Simulation summary

## FeCo5(11-20) slab in P-6m2, 6.1-Å-thick slab
r²SCAN results
remark: doubtful: it includes the strain energy of another functional's geometry
surface energy: 2.3 J/m2

## ordered Na0.5Li0.5Cl(11-20) slab in R-3m, 7.5-Å-thick slab
PBEsol results
calculated smallest direct gap: 4.793 eV

## ordered Mg0.5Zn0.5Se in P3m1, neutral magnesium self-interstitial (Mg_i), 36-atom cell, chemical potentials of the pure elements
MACE-MPA-0 (machine-learned potential) results
formation energy: 0.7 eV

## ordered Si0.5Ge0.5 in Iba2
PBE results
volume: 20 Å³/atom

## beta-AgMgSb in P4/nmm, selenium incorporated on the antimony sublattice (Se_Sb), substituted fraction x = 1/8
revPBE results
remark: doubtful: it includes the strain energy of another functional's geometry
substitution energy: -0.9 eV

## V2FePd in P4/mmm
PET-OMat-S (machine-learned potential) results
formation energy: -0.2 eV/atom

## MnSnH3 in Cmcm, free-standing 2D crystal, 1-layer
PBE+D3(BJ) results
work function: 4.4 eV

## β-Sn3N4 in P63/m, (0001) surface, 3.4 Å film
MACE-MPA-0 (machine-learned potential) results
surface energy: 0.8 J/m2

## Ba2ZnTeO6 in Fm-3m
PBE results
bulk modulus: 108 GPa
expt.: Ba2ZnTeO6 (12-layer polytype, R-3m): bulk modulus 108 GPa (powder, synchrotron X-ray diffraction in a diamond anvil cell with neon)

## BiSi2NbO8 in I-4m2, fluorine incorporated on the oxygen sublattice (F_O) (2-fold site), substituted fraction x = 1/24
PBEsol results
lattice constant a: 6.870 Å
lattice constant c: 5.972 Å
mean distance from the doped site to its nearest neighbour: 1.674 Å
change in volume per atom: 1.792 %

## WRu3(0001) slab in P63/mmc, 6.5-Å-thick slab
PBEsol results
mean distance to the nearest neighbour: 2.597 Å
distance between the film's outermost nuclei: 4.189 Å
shortest distance between two atoms: 2.567 Å

## Ga2AlAsSb2(11-20) slab in P3m1, 6.4-Å-thick slab
HSE06 results
ionization energy: 5.3 eV